With r²SCAN, we obtain for Cs₂Sr₂PAs (space group P4mm) (-1.5% (001) biaxial strain) a volume per atom of 40 Å³/atom. With MACE-MPA-0 (machine-learned potential), we obtain for SrIrGe₃ (space group I4mm) (+1.5% axial strain in the [110] direction) a volume per atom of 21 Å³/atom. Calculations on Li2Si3O7 (space group Pbcm) (-0.8% uniaxial strain along [100]) with PET-OMat-S (machine-learned potential) yield a volume per atom of 12 Å³/atom. In experiments on unstrained Li2Si3O7 (Pbcm), the volume is 11.95 Å³/atom (298 K, diffraction). With r²SCAN, we obtain for Cs₃MoO₃Cl₃ (space group R3) a volume per atom of 28 Å³/atom. With r²SCAN, we obtain for Ba2SrWO6 (space group C2/m) a volume per atom of 16 Å³/atom. Calculations on TaTi (space group P4/nmm) (-3% (100) biaxial strain) with SevenNet-l3i5 (machine-learned potential) yield a volume per atom of 18 Å³/atom. Calculations on NbIr₂Co (space group Cmcm) with PBEsol yield a volume per atom of 14 Å³/atom. With PBEsol, we obtain for Cs₂AuSb (space group Cmcm) a volume per atom of 40 Å³/atom.